First-principles data

When HfV$_{3}$C$_{2}$N$_{2}$ [Pmmm] is calculated with HSE12, the calculated band gap is 0.00 eV.
When MgZnY4Sc2N2 [I4/mmm] is calculated with HSE12s, the calculated band gap is 0.00 eV.
When CaLuSeS [R3m] is calculated with TM (remark: doubtful: the cell isn't fully relaxed), the calculated band gap is 0.00 eV.
When Ba2Zn2AsSbF2 [P4mm] is calculated with r2SCAN (remark: doubtful: the gap is so narrow that the bands may be crossed or inverted), the calculated band gap is 0.13 eV.
When Li$_{2}$SnGeSe$_{3}$S [Cm] (-0.8% biaxial strain in the (100) plane) is calculated with PBE0, the calculated band gap is 2.91 eV.
When Nb$_{5}$Mo$_{3}$ [P4/mmm] (-1% biaxial strain in the (100) plane) is calculated with OFR2, the calculated band gap is 0.00 eV.
When InAl$_{3}$Sb$_{4}$ [P$\bar{4}$3m] (at 3 GPa) is calculated with HSE06, the calculated band gap is 1.48 eV.
When Al$_{6}$PAs$_{4}$Sb [P3m1] (on the lattice of Ga6PAs4Sb) is calculated with HISS, the calculated band gap is 1.42 eV.
We ran HSE06 on Hg$_{2}$GaAl [C2/m] (on the lattice of Zn2GaAl) and found that its calculated band gap is 0.00 eV.
We ran HSE06 on LuAsO4 [P4/nbm] and found that its calculated band gap is 5.41 eV.
We ran PBEsol on CaC$_{2}$-II and found that its calculated band gap is 1.73 eV.
When TiSiC$_{2}$ [P$\bar{4}$m2] is calculated with TASK, the calculated band gap is 1.26 eV.
When RbIO3 [Pmn21] is calculated with PBE0-1/3+SOC, the calculated band gap is 5.46 eV. When RbIO3 (R3m) is measured, the optical gap is 4.0 eV (at an unstated temperature).
We ran HSE12s on LiTaPtCd [F$\bar{4}$3m] and found that its calculated band gap is 1.27 eV.
We ran DD-RSH-CAM on RbTaSI$_{3}$Cl [P1] and found that its calculated band gap is 2.85 eV.
When YNi$_{3}$Zn$_{2}$ [P6/mmm] (on the lattice of YNi3Cu2) is calculated with HISS, the calculated band gap is 0.00 eV.
When BaTaNbO$_{6}$ [Cm] (-0.75% uniaxial strain along [001]) is calculated with HSE06, the calculated band gap is 5.15 eV.
When TaPd2 [Immm] (-0.75% uniaxial strain along [001]) is calculated with r2SCAN, the calculated band gap is 0.00 eV.
When RhPd$_{2}$Sn [P4/mmm] (on the lattice of RhNi2Sn) is calculated with HSEsol, the calculated band gap is 0.00 eV.
We ran HISS on LiCuGa$_{2}$Se$_{4}$ [I$\bar{4}$] (+0.75% uniaxial strain along [110]) and found that its calculated band gap is 2.55 eV.
We ran HSE06 on NbW$_{4}$Mo [C2/m] (at 2 GPa) and found that its calculated band gap is 0.00 eV.
We ran HSE06 on PbSnSSe [R3m] (+2.4% biaxial strain in the (0001) plane) (remark: doubtful: the cells may differ in a second way, such as a distortion that only some of them made, so their differences needn't come from the stated change) and found that its calculated band gap is 0.25 eV.
When SrPbO$_{3}$ [C2/m] is calculated with EV93, the calculated band gap is 1.20 eV. Experimentally, SrPbO3 (Pnma) has a band gap of 1.76 eV (optical).
When Cs$_{2}$NiPdCoS$_{4}$ [C2/m] is calculated with HSE06, the calculated band gap is 2.25 eV.